Simulation summary

Crystal & Space group & Case & Functional & Result & experiment \\
\hline
potassium tetrasilicate (K2Si4O9) & P63/m, #176 & - & SCAN & formation enthalpy -2.88 eV/atom & K2Si4O9 (triclinic, P-1): formation enthalpy -4315.8 kJ/mol (298 K) \\
orthorhombic perovskite strontium zirconate & Pnma, #62 & - & r²SCANh & theoretical E_gap 5.16 eV & - \\
zinc phosphorus trisulfide (Zn2P2S6) & C2/m, #12 & structure relaxed with r2SCAN+rVV10 & G₀W₀@r²SCAN & theoretical minimum direct band gap 3.93 eV & - \\
scheelite-type SrMoO4 & I41/a & - & r²SCAN0 & T_Debye 384 K & Debye temperature 252 K (scheelite, from elastic constants) \\
LaB6 & Pm-3m & - & r²SCANh & incompressibility 183 GPa & bulk modulus 173 GPa (CaB6 type) \\
rutile chromium dioxide & P42/mnm, #136 & - & revPBE & longitudinal sound velocity 8.83 km s⁻¹; shear sound velocity 4.92 km s⁻¹; T_Debye 749 K & - \\
δ-cesium lead iodide & - & - & HSE06 & theoretical E_gap 3.23 eV & - \\
C15 LaPt2 & Fd-3m, #227 & - & PBE0 & a 7.806 Å & a = 7.774 Å (diffraction) \\
tellurium tetrachloride (TeCl4) & C2/c, #15 & - & r²SCAN+D4 & theoretical minimum direct band gap 3.34 eV & - \\
La2MgTiO6 & P21/c & - & optB86b-vdW & theoretical minimum direct band gap 3.23 eV & - \\
B20 manganese monosilicide & - & - & vdW-DF-cx & formation enthalpy -0.51 eV/atom & formation enthalpy -14.48 kcal/mol (298 K) \\
sylvanite AgAuTe4 & - & - & LAK & a 9.273 Å; unit-cell edge length b 4.921 Å; lattice parameter c 10.402 Å; unit-cell angle β 123.65 deg & b = 4.478 Å (X-ray structure refinement, on the paper's own axes) \\